Simulation summary

According to r2SCAN meta-GGA, cubic perovskite yttrium orthoaluminate (P = 5 GPa) has a mean atomic volume of 9.8 Å^3/atom. In the lab, YAlO3 (P63/mmc) at ambient pressure shows a volume of 12.34 Å³/atom (diffraction).
At the PET-OMAD-S+D3(BJ) (machine-learned potential) level, natrite (sodium carbonate) (+1% (010) biaxial strain) shows a mean atomic volume of 11.2 Å^3/atom. In the lab, unstrained Na2CO3 (C2/m) shows a volume of 11.56 Å³/atom (295 K, diffraction).
According to SevenNet-l3i5 (machine-learned potential), Fe₂PdMn [P3m1] (+1% (0001) biaxial strain) (remark: not the ground state) has a mean atomic volume of 11.9 Å^3/atom.
At the PET-MAD-S 1.6 (machine-learned potential) level, ordered Hf₀.₂₅Zr₀.₇₅O₂ [Cmmm] shows a mean atomic volume of 10.9 Å^3/atom.
At the r2SCAN meta-GGA level, Pt [Fm-3m] shows a mean atomic volume of 15.3 Å^3/atom. Experiment gives it a volume of 15.08 Å³/atom (diffraction).
At the MACE-MPA-0 (machine-learned potential) level, ScYAl₂O₆ [R32] (P = 4.5 GPa) shows a mean atomic volume of 9.8 Å^3/atom.
According to DFT (PBE), Ir₂CoNi₅Si₈ [Pm] (+3% (001) biaxial strain) has a mean atomic volume of 13.2 Å^3/atom.
According to BLYP, cubic SrZrO3 [Pm-3m] has a mean atomic volume of 14.9 Å^3/atom. In the lab, SrZrO3 (Pnma) shows a volume of 13.79 Å³/atom (diffraction).
According to DFT (PBEsol), KLaTi₂O₆ [Amm2] has a mean atomic volume of 11.8 Å^3/atom.
At the PET-MAD-S 1.6 (machine-learned potential) level, LiAgF₂ [Cm] (-1.6% [100] uniaxial strain) shows a mean atomic volume of 11.6 Å^3/atom.
At the MACE-MPA-0+D3(BJ) (machine-learned potential) level, Pb3ZnS4 [R-3m] shows a mean atomic volume of 23.2 Å^3/atom.
According to DFT-LDA, ordered Ga₀.₆Al₀.₄P [Cm] (-2% [100] uniaxial strain) has a mean atomic volume of 19.6 Å^3/atom.
At the rigid-ion Morse (force field) level, Ba₃ZrTi₂O₉ [Cmmm] (+1.5% [100] uniaxial strain) shows a mean atomic volume of 13.6 Å^3/atom.
According to rigid-ion Morse (force field), ordered Sn₀.₅Si₀.₅O₂ [I4₁/amd] has a mean atomic volume of 10.7 Å^3/atom.
According to DFT (PBEsol), ordered FeGe₀.₅Si₀.₅ [P-6m2] (+1% (0001) biaxial strain) has a mean atomic volume of 13.3 Å^3/atom.
At the r2SCAN+D4 level, ordered Ga₀.₅Al₀.₅N [P3m1] shows a mean atomic volume of 10.8 Å^3/atom.
According to DFT (PBE), HfOs [Pm-3m] (+2% biaxial strain in the (111) plane) has a mean atomic volume of 17.7 Å^3/atom. As measured, unstrained HfOs (Pm-3m) has a volume of 16.99 Å³/atom (diffraction).
According to MACE-MPA-0 (machine-learned potential), AlGaCO [R3m] has a mean atomic volume of 12.3 Å^3/atom.
According to SevenNet-0 (machine-learned potential), Ti2MoN3 [P-3m1] (at 4.5 GPa) has a mean atomic volume of 9.6 Å^3/atom.
According to MACE-MPA-0 (machine-learned potential), manganese monosilicide [F-43m] has a mean atomic volume of 18.8 Å^3/atom. As measured, MnSi (P213) has a volume of 11.82 Å³/atom (diffraction).
According to PET-MAD-S 1.6 (machine-learned potential), Au₅Sn [R32] has a mean atomic volume of 18.6 Å^3/atom. Measurements on it find a volume of 17.88 Å³/atom (diffraction).
According to GFN1-xTB (tight binding), Ge₁₁Si [Cm] has a mean atomic volume of 24.2 Å^3/atom.
According to DFT (PBEsol), ordered Ti₀.₅Zr₀.₅O₂ [P-4m2] has a mean atomic volume of 10.4 Å^3/atom.
At the r2SCAN meta-GGA level, TiNbAl₄ [Amm2] shows a mean atomic volume of 15.9 Å^3/atom.
According to DFT (PBE), LiAgSn₂ [P-3m1] has a mean atomic volume of 23.4 Å^3/atom.
According to DFT (PBEsol), Fe7Mn [P-6m2] has a mean atomic volume of 9.9 Å^3/atom.
At the DFT (PBEsol) level, AgBiTa₂O₇ [P4/mmm] shows a mean atomic volume of 14.4 Å^3/atom.
At the DFT-LDA level, Ag₂Cu₂PF [P4mm] (P = 20 GPa) shows a mean atomic volume of 11.9 Å^3/atom.
According to MACE-MPA-0 (machine-learned potential), ordered Ge₀.₃₁₂₅Si₀.₆₈₇₅ [Pm] (+1% (001) biaxial strain) has a mean atomic volume of 21.6 Å^3/atom.
According to DFT-LDA, RbBiF4 [R-3m] has a mean atomic volume of 17.2 Å^3/atom.
According to revPBE, rhombohedral perovskite lanthanum gallate has a mean atomic volume of 12.4 Å^3/atom. In the lab, LaGaO3 (R-3c) shows a volume of 11.91 Å³/atom (diffraction).
At the DFT (PBE) level, ordered InP₀.₅Sb₀.₅ [P3m1] shows a mean atomic volume of 31.3 Å^3/atom.